Simulation summary

| Compound | Symmetry | Case | experiment | Method | Remark | Result |
|---|---|---|---|---|---|---|
| SnSSe | Cm | +2% [010] uniaxial strain, lateral dimensions fixed | - | DFT-LDA | - | theoretical E_g^dir 0.527 eV |
| LiNaSb2Se4 | Pmm2 | -1% axial strain in the [001] direction | - | PET-OMAD-S (machine-learned potential) | - | volume per atom 23.9 Å3/atom |
| Zr4Ge3Sn | P3m1 | - | - | optB88-vdW | - | E_form -0.03 eV per atom |
| ScTaNb2Mn2 intermetallic | Imm2 | - | - | GGA-PBEsol | - | E_form -0.03 eV per atom |
| PtPdTe2Se2 | Pm | +2.4% uniaxial strain along [010] | - | GGA-PBEsol | - | longest Pd bond length in the first coordination shell 2.669 Å; average Poisson strain -0.857 % |
| silver gold gallium oxide (AgAuGa2O4) | P-6m2 | - | - | MACE-MPA-0 (machine-learned potential) | - | volume per atom 12.6 Å3/atom |
| Mo4SSe7 | Pm | +1.2% axial strain in the [100] direction | - | PET-MAD-S 1.6+D3(BJ) (machine-learned potential) | - | strain-induced change in total energy 1.468 meV atom⁻¹; uniaxial stress (tension positive) 1.908 GPa |
| CoCsGeO4 | Pna21 | - | - | PBE+U | - | maximum site-projected spin moment 3.030 μB |
| CsCl-type AuCs | - | +2% axial strain in the [110] direction | - | PBE+SOC | - | theoretical E_g^dir 1.573 eV |
| Cd4Si3GeN8 | P1 | - | - | r²SCAN | - | electron effective mass 0.28 m0 |
| Cd2TeSe | Cm | - | - | vdW-DF-cx | - | directional harmonic mean hole mass ⟨1/m_h*⟩⁻¹ 0.177 m0 |
| Ag2CuSn intermetallic | P3m1 | at 5 GPa | - | r²SCAN | doubtful | average Fermi velocity 9.657 10⁵ m/s |
| hafnium tantalum carbide (HfTa2C3) | C2/m | +3% [010] uniaxial strain, lateral dimensions fixed | - | GGA-PBE | - | avg. NN distance r_NN 2.255 Å; shortest Hf–neighbor distance in the first coordination shell 2.287 Å; longest Hf bond length in the first coordination shell 2.327 Å |
| Mn2AuZn intermetallic | P4/mmm | - | - | GGA-PBE | not the ground state | volume per atom 15.4 Å3/atom |
| TiSTe | - | sheet, +1.5% uniaxial strain in its plane, at right angles to a shortest lattice vector, other dimensions held | - | revPBE | - | WF 5.01 eV |
| hexagonal La2O3 | P-3m1 | - | La2O3 (Ia-3): volume = 18.62 Å³/atom (diffraction) | PBE+D3(BJ) | - | volume per atom 16.4 Å3/atom |
| barium scandium titanium oxide (BaSc2TiO6) | Imm2 | - | - | HSE | - | theoretical band-gap energy 4.43 eV |
| barium iridium chromium oxide (Ba3IrCr2O9) | P63/mmc | - | - | PBE+U | - | maximum site-projected spin moment 2.790 μB |
| TaRh2CuAl8 | Cmmm | - | - | GGA-PBE | - | E_form -0.30 eV per atom |
| SnGeO4 | Cmmm | +1.5% (001) biaxial strain | - | GGA-PBEsol | - | strain-induced change in total energy 4.434 meV atom⁻¹; average in-plane stress (tensile positive) 4.616 GPa |
| SnSi3C4 | P-43m | - | - | GW (G0W0 from PBE) | - | theoretical E_g^dir 2.473 eV |
| In2CO | R3m | - | - | SevenNet-l3i5 (machine-learned potential) | - | lowest zone-centre optic mode frequency (negative when imaginary) 80.14 cm-1 |
| silver copper chloride (AgCuCl2) | P3m1 | at 2 GPa | - | GGA-PBE | - | lowest zone-centre optic mode frequency (negative when imaginary) 13.85 cm-1 |
| MgSnS2 | - | sheet | - | GLLB-SC | - | electron effective mass 0.31 m0 |
| ScInNP | P3m1 | +0.75% (0001) biaxial strain | - | PET-OMAD-S (machine-learned potential) | - | strain-induced change in total energy 1.092 meV atom⁻¹; average in-plane stress (tensile positive) 1.237 GPa |
| iron selenide (FeSe) | Cmme | -1.2% (001) biaxial strain | - | DFT-LDA | - | net magnetic moment μ 0.00 μB/atom |
| cubic AlCs3F6 | - | +2% axial strain in the [111] direction | - | MACE-MPA-0 (machine-learned potential) | - | strain-induced change in total energy 0.625 meV atom⁻¹; uniaxial stress (tension positive) 0.449 GPa |
| MoNb3S5Se3 | Cm | - | - | GGA-PBE | doubtful | electronic density of states near the Fermi level (within about 0.4 eV) 0.581 states/eV per atom |
| TiCdPAs | R3m | +2% (0001) biaxial strain, out-of-plane dimension fixed | - | PET-MAD-S 1.6 (machine-learned potential) | without LO-TO splitting | top zone-centre optical mode 417 cm-1 |
| CdSnMgO3 | Pmm2 | at 12 GPa | - | HSE | - | theoretical band-gap energy 1.01 eV |
| VOCl | Pmmn | -2.4% (001) biaxial strain | unstrained VOCl (Pmmn): ordered moment = 1.3 μB (for V, 2 K, neutron powder diffraction) | LDA (VWN) | - | electronic density of states near the Fermi level (within about 0.2 eV) 1.053 states/eV per atom; spin polarization near E_F 100 %; maximum site-projected spin moment 1.647 μB |
| rhombohedral Sb | - | -2.25% axial strain in the [1-100] direction | unstrained Sb (A7 (Sb-I), R-3m): highest zone-centre phonon = 149.8 cm⁻¹ (300 K, Raman spectroscopy) | r²SCAN | without LO-TO splitting | top zone-centre optical mode 159 cm-1 |